[PBEsol] Y2Sc2CAs2 (#139): electrical resistivity at 300 K = 96.5 uOhm cm
[HISS] ScNi4Ga (#216): calculated bandgap = 0.00 eV
[PBEsol] Cs2KNaOAt2 (Immm): enthalpy of formation = -1.31 eV atom⁻¹
[SevenNet-0 (machine-learned potential)] Na2AcScSe4 (P2/m): min. optical phonon freq. at Γ (imag. as negative) = 57.55 1/cm
[HSE06] Ta2O5 (Pbam): D_calc = 5.908 g/cm^3, mean NN distance = 1.853 angstrom, lattice parameter along the a axis = 5.765 angstrom, b = 11.97 angstrom, lattice parameter c = 3.601 angstrom, minimum nearest-neighbour distance for Ta = 1.806 angstrom; vs experimental value: Ta2O5 (rhombic): density = 8.2 g/cm³
[SOGGA] CuAgCoBr4 (I-4), +3% uniaxial strain along [110]: highest spin moment of any atom = 2.272 μB, strain energy = 1.161 meV per atom, uniaxial stress σ (positive in tension) = 0.511 GPa
[PET-OMAD-S (machine-learned potential)] Au2InPd2Sb (#115): mean atomic volume = 20.3 Å3/atom
[r2SCAN+SOC] ZnPd2Cu (#225), +1.6% biaxial strain parallel to (110): electronic density of states near the Fermi level (within about 0.2 eV) = 0.171 states/eV per atom, average vF = 9.807 10⁵ m/s, strain energy = 5.924 meV per atom, average in-plane stress (tensile positive) = 4.193 GPa
[PBEsol] InAu2Sb (#166), [1-100] axis strained by +2.4%, remaining dimensions unchanged (remark: without LO-TO splitting): highest phonon wavenumber at q = 0 (without LO–TO splitting) = 120 1/cm
[LDA] In3Al3N2Sb4 (#156): enthalpy of formation = 0.05 eV atom⁻¹
[HSE06] CaMg2As2O8 (#147): min. optical phonon freq. at Γ (imag. as negative) = 86.29 1/cm
[PET-OMat-S (machine-learned potential)] PtAl4Ge (#123): mean atomic volume = 18.2 Å3/atom
[r2SCAN] FeCuN (#129), external pressure of 12 GPa: lattice parameter along the a axis = 2.785 angstrom, lattice parameter c = 7.474 angstrom, D_calc = 7.642 g/cm^3, mean NN distance = 1.950 angstrom
[PBEsol] YScV2O8 (#82): static k value = 21.8
[GFN1-xTB (tight binding)] MgTi2O4 (#227), +2% biaxial strain parallel to (110): electronic density of states near the Fermi level (within about 0.4 eV) = 1.148 states/eV per atom, strain energy = 4.572 meV per atom, average in-plane stress (tensile positive) = 3.677 GPa
[rVV10] CH2ClF (P21), at 2 GPa: mean atomic volume = 11.2 Å3/atom; vs experimental value: CH2ClF (P21) at ambient pressure: volume = 13.39 Å³/atom (30 K, diffraction)
[rev-vdW-DF2] HfSnS2Se2 (#164): Hill-averaged shear modulus GH = 23.36 GPa, Hill-averaged Young's modulus = 57.29 GPa, elastic stiffness constant C11 = 119.7 GPa, elastic stiffness constant C12 = 28.58 GPa, elastic stiffness constant C13 = 11.39 GPa, elastic stiffness constant C33 = 34.04 GPa
[PBEsol] MgCd2Zn2Se5 (#160): harmonic average of the effective mass of holes over crystal directions = 0.265 m0, Hill-averaged shear modulus GH = 18.39 GPa, Hill-averaged Young's modulus = 49.59 GPa, elastic stiffness constant C11 = 79.51 GPa, elastic stiffness constant C12 = 43.14 GPa
[PET-OMat-S (machine-learned potential)] Na3La2AcTe6 (#12): enthalpy of formation = -1.41 eV atom⁻¹
[PET-MAD-S 1.6 (machine-learned potential)] Ga3Al3P2Sb4 (#156): elastic stiffness constant C44 = 27.60 GPa, ν (Hill average) = 0.261, empirical Vickers hardness estimate = 4.945 GPa, longitudinal sound velocity vl (polycrystalline) = 4.774 km/s, transverse elastic wave velocity in the polycrystal = 2.716 km/s, elastic Debye temperature θD = 302.8 K
[PBEsol] YAu2Mg2 (I4/mmm), on the lattice of YAu2Al2: ρ0λ along c = 11.30 10⁻¹⁶ Ω m²
[PBEsol] Ta2MoIr (P4/mmm): enthalpy of formation = -0.37 eV atom⁻¹
[rVV10] tetradymite (Bi2Te2S) (#166), under +2.25% shear between [1-100] and [0001] (remark: doubtful: the gap is so narrow that the bands may be crossed or inverted): calculated bandgap = 0.14 eV; vs experimental value: unstrained Bi2Te2S (R-3m): band gap = 0.22 eV (polycrystal, from the Seebeck coefficient against temperature)
[PET-OMat-S (machine-learned potential)] InAl3SbAs3 (#156), under biaxial strain of +3% in the (10-10) plane, other dimensions fixed: strain energy = 19.00 meV per atom, average in-plane stress (tensile positive) = 3.570 GPa
[PBEsol] Cd3GeN (#221), using the Mg3GeN cell parameters: electronic density of states near the Fermi level (within about 0.2 eV) = 0.396 states/eV per atom
[r2SCAN] Al2NP (#31), -2% biaxial strain parallel to (001) (remark: without LO-TO splitting): highest phonon wavenumber at q = 0 (without LO–TO splitting) = 674 1/cm
[optB88-vdW] CsRbCdZrO4 (#82): enthalpy of formation = -2.30 eV atom⁻¹
[MACE-MPA-0 (machine-learned potential)] Y2SbO2 (#139): Hill-averaged shear modulus GH = 30.70 GPa, Hill-averaged Young's modulus = 82.65 GPa, elastic stiffness constant C11 = 131.9 GPa, elastic stiffness constant C12 = 87.80 GPa, elastic stiffness constant C13 = 55.93 GPa, elastic stiffness constant C33 = 143.7 GPa
[SCC-DFTB (tight binding)] 2H-silicon, under biaxial strain of +1.5% in the (0001) plane, other dimensions fixed: min. optical phonon freq. at Γ (imag. as negative) = 127.8 1/cm
[rVV10] HgAlSCl (P3m1): harmonic average of the effective mass of holes over crystal directions = 0.610 m0, Hill-averaged shear modulus GH = 10.90 GPa, Hill-averaged Young's modulus = 28.16 GPa, elastic stiffness constant C11 = 64.32 GPa, elastic stiffness constant C12 = 19.81 GPa
[PBEsol+DMFT] SnRuGe (F-43m): calculated bandgap = 0.00 eV
[PBEsol] Pb3ZnSn2Te6 (#38): mean atomic volume = 31.2 Å3/atom